Calculated properties

Q: What does PBEsol give for Y2Fe2AlSb in Amm2, No. 38?
A: The E_f is -0.34 eV/atom.

Q: What does PBE0@PBE give for BaAlGeH in P3m1, No. 156 (under uniaxial strain of -1.5% in the [0001] direction)?
A: The calculated Eg^dir is 2.161 eV.

Q: What does PET-OMAD-S (machine-learned potential) give for wurtzite GaN in P6_3mc, No. 186 ((0001) biaxial strain, ε = +1%)?
A: The strain energy per atom is 2.903 meV atom⁻¹ and the mean in-plane stress (negative in compression) is 3.985 GPa.

Task: estimate the PBE result for RuNiGe2 in P4/mmm (+3% biaxial strain in the (001) plane).
Answer: min. optical phonon freq. at Γ (imag. as negative) 86.83 1/cm

Q: What does PBEsol give for In3P2As in I-4m2, No. 119?
A: The calculated bandgap energy is 0.32 eV.

Q: What does EAM (force field) give for PbCu2 in I4/mmm, No. 139 (remark: without LO-TO splitting)?
A: The maximum zone-center phonon frequency (no LO-TO splitting) is 179 1/cm.

Task: estimate the LDA result for VSTe in P-3m1, No. 164.
Answer: electronic density of states near the Fermi level (within about 0.2 eV) 0.943 states/eV per atom and largest local spin magnetic moment μ_spin 0.000 μB

Q: What does LDA give for a sheet of TiZrSe2Te2?
A: The electronic density of states near the Fermi level (within about 0.2 eV) is 0.297 states/eV per atom.

Task: estimate the PBE result for Ba2Ti2Fe2As4O in I4/mmm, No. 139 ((001) biaxial strain, ε = +1.2%) (remark: doubtful).
Answer: electronic density of states near the Fermi level (within about 0.4 eV) 0.696 states/eV per atom, strain energy per atom 3.197 meV atom⁻¹ and mean in-plane stress (negative in compression) 2.157 GPa

Q: What does PBEsol give for NaCuHfN2 in P-4m2, No. 115?
A: The electron effective mass m* is 0.29 m_e.

Q: What does r²SCAN give for Ti3Mo2Cu5 in P3m1 (at 10 GPa)?
A: The unit-cell edge length a is 2.646 angstrom, the cell parameter along the c axis is 22.01 angstrom, the calculated density is 8.127 g/cm3 and the mean nearest-neighbour distance is 2.577 angstrom.

Q: What does SevenNet-l3i5 (machine-learned potential) give for PtCo2Si6 in Immm (remark: without LO-TO splitting)?
A: The maximum zone-center phonon frequency (no LO-TO splitting) is 370 1/cm.

Task: estimate the PET-OMat-S (machine-learned potential) result for TaMoIrAg in Pmm2, No. 25.
Answer: isotropic shear modulus μ (Hill approximation) 54.86 GPa, Young's modulus E in the Hill approximation 151.8 GPa, polycrystalline Poisson's ratio ν (Hill average) 0.384, longitudinal wave speed cL in a polycrystal 4.426 km s⁻¹, vt (polycrystal) 1.923 km s⁻¹ and elastic Debye temperature θD 255.8 K

Q: What does r²SCAN+D3(BJ) give for Sb2Te3 in R-3m, No. 166 (ε_biax = +2% in the (0001) plane, all other strains zero)?
A: The strain energy per atom is 7.435 meV atom⁻¹ and the mean in-plane stress (negative in compression) is 1.779 GPa.

Task: estimate the PBEsol result for calcite-type CoCO3 (under uniaxial strain of -1.5% in the [0001] direction).
Answer: net magnetization 0.00 μB/atom

Task: estimate the PBE0@PBE result for Ba3SrNb2O9 in P-3m1, No. 164.
Answer: calculated Eg^dir 5.662 eV

Task: estimate the PBE result for SrCaTi2O6 in Cmcm, No. 63 ((001) biaxial strain, ε = +1%) (remark: doubtful).
Answer: orientationally averaged effective hole mass (harmonic average) 1.745 m_e

Q: What does PBEsol give for zincite (ZnO) (under uniaxial strain of +0.5% in the [11-20] direction)?
A: The calculated Eg^dir is 0.674 eV.
In the lab, unstrained ZnO (P63mc) shows a band gap of 3.4 eV.

Q: What does PBE give for Mg3NiC4 in Immm, No. 71?
A: The V/N is 11.1 Å³ per atom.

Q: What does PBE+D3(BJ) give for Zn3S2Se in C222, No. 21?
A: The E_f is -0.65 eV/atom.

Task: estimate the PET-OMAD-S+D3(BJ) (machine-learned potential) result for Al5P3As2 in I-4m2.
Answer: bulk modulus B0 81 GPa

Task: estimate the PBEsol result for Ga3AlO6 in Cm, No. 8 ((001) biaxial strain, ε = +3%).
Answer: strain energy per atom 17.94 meV atom⁻¹ and mean in-plane stress (negative in compression) 9.888 GPa

Task: estimate the PBEsol result for LiAlO2 in Pna21 (on the lattice of LiGaO2).
Answer: min. optical phonon freq. at Γ (imag. as negative) 183.8 1/cm, average high-frequency dielectric constant 2.823 and direction-averaged n(0) 1.680
Experiment gives unstrained LiAlO2 (orthorhombic, Pna21) a refractive index of 1.615 (at 589 nm, greatest principal value).

Q: What does EAM (force field) give for α-Co in P6_3/mmc, No. 194 (under uniaxial strain of +1% in the [0001] direction)?
A: The V/N is 11.2 Å³ per atom.
When unstrained Co (P63/mmc) is measured, the volume is 11.08 Å³/atom (diffraction).